DFT results

Within r2SCAN, NbNaS₃ (Amm2, #38) is found to have a harmonic mean of the directional hole effective masses of 0.587 m₀.

Ag4Cd2SiGeS8 (Pm) (+1% biaxial strain in the (001) plane) was studied in PBEsol, where its V/N equals 22.1 Å³/atom.

Within PBEsol, RuZrSi (P6̄2m, #189) (+4.5% uniaxial strain along [11-20]) is found to have a V/N of 15.9 Å³/atom. Measurements on unstrained RuZrSi (P-62m) find a volume of 15.78 Å³/atom (diffraction).

Within LDA, Ag₆SrSi₂ (P4/mmm, #123) is found to have a ΔHf of -0.19 eV atom⁻¹.

Au₂SrGeO₄ (I222, #23) (-3% uniaxial strain along [010]) was studied in r2SCAN, where its V/N equals 16.1 Å³/atom.

Pb₂OPo (P4/nmm, #129) was studied in PBEsol, where its ΔHf equals -0.59 eV atom⁻¹.

Ni3InSnS2 (R-3m) (-1.5% biaxial strain in the (0001) plane) was studied in r2SCAN, where its lattice constant a equals 5.316 angstrom, its lattice parameter c equals 13.47 angstrom, its mass density equals 7.158 g/cm3, its mean nearest-neighbour distance equals 2.318 angstrom, its shortest In–neighbor distance in the first coordination shell equals 2.719 angstrom and its maximum distance from In to its first-shell neighbors equals 2.719 angstrom.

Within HSE06, AuLi₃S₂ (R32, #155) (remark: doubtful) is found to have a harmonic mean of the directional hole effective masses of 3.000 m₀.

Within PBEsol, Zr2Ni12Si7 (P-3) is found to have a V/N of 12.1 Å³/atom.

Within PBE, Co₈Cr₈Nb₆Ge₇ (Fm3̄m, #225) is found to have a maximum local spin moment of 0.280 μ_B.

CSi₅ (R32, #155) (-0.5% biaxial strain in the (0001) plane) was studied in Tersoff (force field), where its E_strain equals 0.742 meV per atom and its mean in-plane stress σ∥ (positive = tensile) equals -1.512 GPa.

Within r2SCAN, Sc3FeSn (Pm-3m) is found to have a density of states within about 0.2 eV of the Fermi energy of 0.690 states/eV per atom.

ZrTi6Sn4 (R-3m) was studied in LDA, where its density of states within about 0.4 eV of the Fermi energy equals 1.089 states/eV per atom.

Within MACE-MPA-0 (machine-learned potential), ScRuZn5 (P4/mmm) (-2.4% biaxial strain in the (001) plane) (remark: doubtful: it relaxed to a cell whose proportions differ from the given one's by over 8%) is found to have a V/N of 17.1 Å³/atom.

HgZnSe₂ (P4̄m2, #115) was studied in PBEsol+U, where its V/N equals 25.6 Å³/atom.

α-MnMoO4-type chromium(III) vanadate (at 1.5 GPa) was studied in r2SCAN, where its maximum local spin moment equals 2.772 μ_B. Measurements on CrVO4 (CrVO4 type, Cmcm) at ambient pressure find an ordered moment of 2.1 μB (for Cr, neutron diffraction).

MnRhBi3 (Cmmm) was studied in LDA, where its net spin moment equals 0.80 μB per atom.

In₄Ti₅ (I4/mmm, #139) was studied in PET-OMat-S (machine-learned potential), where its minimum optical phonon frequency ω_min at the Γ point (imaginary modes negative) equals -50.93 cm⁻¹.

Within r2SCAN, MgPbSSe (R3m, #160) (at 4 GPa) is found to have a dilatation ΔV/V of -5.551 %.

Mn5Si3 (P63/mcm) (-1% biaxial strain in the (0001) plane) was studied in r2SCAN, where its V/N equals 10.8 Å³/atom. Experimentally, unstrained Mn5Si3 (P63/mcm) has a volume of 12.44 Å³/atom (diffraction).

Within r2SCAN, MoNb₃C₄ (I4/mmm, #139) is found to have a V/N of 11.0 Å³/atom.

Pt₂PdPbO₆ (Cmmm, #65) was studied in PBEsol, where its bulk modulus B0 equals 195 GPa.

Within MACE-MPA-0 (machine-learned potential), Bi₂FeTa₆ (P6̄2m, #189) (on the lattice of Ta6FeSb2) is found to have an elastic stiffness coefficient c44 of 100.0 GPa, a ν (Hill average) of 0.371, a polycrystalline longitudinal sound velocity of 4.523 km s⁻¹, a polycrystalline shear wave velocity of 2.047 km s⁻¹ and a Debye temperature ΘD from the average sound velocity of 262.3 K.

Within PBEsol, AlGa₄BAs₆ (P3m1, #156) (+2% biaxial strain in the (11-20) plane) is found to have a V/N of 22.1 Å³/atom.

Nb₂YKO₆ (I4̄2m, #121) (on the lattice of KLaNb2O6) was studied in PBEsol, where its density of states within about 0.2 eV of the Fermi energy equals 0.387 states/eV per atom.

WNbB₂ (Amm2, #38) was studied in MS0, where its density of states within about 0.4 eV of the Fermi energy equals 0.344 states/eV per atom.

Mg₂Sn₅Se₃Te₄ (Imm2, #44) was studied in PBEsol (remark: doubtful: the gap is so narrow that the bands may be crossed or inverted), where its calculated lowest direct bandgap equals 0.133 eV.

Within rVV10, HfNbS4 (P-3m1) is found to have a ΔHf of -1.39 eV atom⁻¹.

Within HSE06, W₂CdSrO₈ (I4̄, #82) is found to have a V/N of 13.8 Å³/atom.

Within SOGGA, Li₃Cu₂Au₄ (C2/m, #12) is found to have a density of states within about 0.2 eV of the Fermi energy of 0.251 states/eV per atom.

C5BCl2MnO5 (Fdd2) (at 2 GPa) was studied in r2SCAN+D3(BJ), where its V/N equals 14.7 Å³/atom. Measurements on C5BCl2MnO5 (Fdd2) at ambient pressure find a volume of 17.30 Å³/atom (173 K, diffraction).

Within PET-MAD-S 1.6 (machine-learned potential), B₅P₃As₂ (C2, #5) is found to have a bulk modulus B0 of 155 GPa.